Calculated properties

Calculations on ZnAu₂SiTe₄ (I4̄2m) with HSE06 yield a theoretical band gap of 0.29 eV.
With LDA, we obtain for MgLiKSe₂ (I4̄m2) (remark: doubtful: it includes the strain energy of another functional's geometry) a formation energy of -1.28 eV/atom.
With PBEsol, we obtain for BeSe (P42/mnm) (-1% uniaxial strain along [001]) an energy relative to the unstrained cell of 0.820 meV/atom and a uniaxial stress, positive in tension of -1.355 GPa.
Calculations on CuC₂N₂S₂ (C2/m) with r2SCAN+rVV10 yield a density of states within about 0.2 eV of the Fermi level of 0.121 states/eV per atom, a spin polarisation near the Fermi level of -99.41 % and a largest spin moment on one atom of 0.557 μB. Measurements on CuC2N2S2 (triclinic chain structure, P-1) find an ordered moment of 0.3 μB (for Cu, 1.4 K, powder neutron diffraction).
With AK13, we obtain for Ruddlesden–Popper Sr3Ti2O7 (I4/mmm) (+1.6% biaxial strain in the (001) plane) a mean electronic relative permittivity of 4.849, a long-wavelength refractive index (mean over directions) of 2.202 and a birefringence (extraordinary less ordinary index) of -0.034. In experiments on unstrained Sr3Ti2O7 (I4/mmm), the electronic permittivity is 4.7 (powder, infrared reflectivity fit).
With PBEsol, we obtain for ThLi₂GeSe₂S₂ (P2/m) (remark: doubtful: the cell and its end members may not have kept one structure) an energy of mixing from Li2ThGeSe4 and Li2ThGeS4 in the P2/m structure of 27.90 meV/atom.
With MS0, we obtain for HfZnN₂ (I4̄2d) a volume of 13.4 Å³/atom.
Calculations on Ge₅C₃ (Cm) with r2SCAN yield a lowest optical phonon at the zone centre (negative if imaginary) of 83.54 cm⁻¹.
Calculations on NiPt₂Fe (P4/mmm) (-0.5% biaxial strain in the (001) plane) with PBEsol (remark: without LO-TO splitting) yield a highest zone-center phonon of 236 cm-1.
Calculations on defect chalcopyrite magnesium gallium selenide with PBEsol yield an electron effective mass of 0.17 m_e.
With r2SCAN, we obtain for Co₄NiNb (F4̄3m) (remark: doubtful) a longitudinal speed of sound in a polycrystal of 5.870 km/s, a transverse speed of sound in a polycrystal of 2.975 km/s and an elastic Debye temperature of 433.8 K.
With vdW-DF3-opt1, we obtain for In₂AuTi (P4/mmm) a density of states within about 0.2 eV of the Fermi level of 0.563 states/eV per atom and a mean Fermi velocity of 4.187 10⁵ m/s.
With rSCAN, we obtain for ZnInY₄ (P4/mmm) a density of states within about 0.2 eV of the Fermi level of 1.130 states/eV per atom.
Calculations on AgV₅ (Cmmm) with MS-PBEl yield a density of states within about 0.2 eV of the Fermi level of 0.966 states/eV per atom.
Calculations on InTi (P4/mmm) with PBEsol (remark: without LO-TO splitting) yield a highest zone-center phonon of 239 cm-1.
Calculations on plattnerite (plumbic oxide) (+1.5% uniaxial strain along [100]) with MACE-MPA-0 (machine-learned potential) yield a lowest optical phonon at the zone centre (negative if imaginary) of 71.58 cm⁻¹.
With WC, we obtain for BaSrAl2Ga2O8 (P-3) (+0.5% biaxial strain in the (0001) plane) an energy relative to the unstrained cell of 0.479 meV/atom and a mean in-plane stress, positive in tension of 1.072 GPa.
Calculations on KMg4SbBi2 (P4/mmm) with SevenNet-l3i5 (machine-learned potential) (remark: without LO-TO splitting) yield a highest zone-center phonon of 210 cm-1.
With HSE06, we obtain for PdTa₃ (Pm3̄n) a volume of 17.2 Å³/atom.
Calculations on PdPtSi (F4̄3m) with LDA yield a volume of 14.9 Å³/atom.
Calculations on ZnPt₄ (I4/m) with optB86b-vdW yield a volume of 15.1 Å³/atom.
With rev-vdW-DF2, we obtain for MgPb₂I₆ (P3̄1m) an electron effective mass of 0.39 m_e.
With rev-vdW-DF2, we obtain for GaNi₂La (R3̄m) a density of states within about 0.2 eV of the Fermi level of 0.695 states/eV per atom and a mean Fermi velocity of 3.961 10⁵ m/s.
Calculations on Pt₃NiCa₂ (R3̄m) with PET-OMat-S (machine-learned potential) yield an elastic constant C44 of 43.48 GPa, a Poisson's ratio (Hill average) of 0.300, a longitudinal speed of sound in a polycrystal of 4.181 km/s, a transverse speed of sound in a polycrystal of 2.233 km/s and an elastic Debye temperature of 283.1 K.
With TM, we obtain for lead niobate (C2/m) (+3% biaxial strain in the (001) plane, other dimensions held) a theoretical band gap of 2.88 eV.
Calculations on MnCu₂SiSe₂Te₂ (Fmm2) with PET-OMat-S+D3(BJ) (machine-learned potential) (remark: without LO-TO splitting) yield a highest zone-center phonon of 368 cm-1.
With rVV10, we obtain for tungstenite (tungsten(IV) sulfide) (P6₃/mmc) a volume of 18.6 Å³/atom. When WS2 (P63/mmc) is measured, the volume is 17.68 Å³/atom (diffraction).
With LDA, we obtain for CaS3 (Aea2) (-2.25% biaxial strain in the (001) plane) a volume of 19.9 Å³/atom.
With LDA, we obtain for SrSe₂ (C2/c) a volume of 27.1 Å³/atom.
With r2SCAN+rVV10, we obtain for Pt₂CaB₂C (I4/mmm) a formation energy of -0.60 eV/atom.
With HSE06+D3, we obtain for LaHBr₂ (R3m) (on the lattice of LaHCl2) a lowest optical phonon at the zone centre (negative if imaginary) of 107.6 cm⁻¹.
Calculations on NbIn₃S₄ (I4̄3m) with r2SCAN (remark: without LO-TO splitting) yield a highest zone-center phonon of 423 cm-1.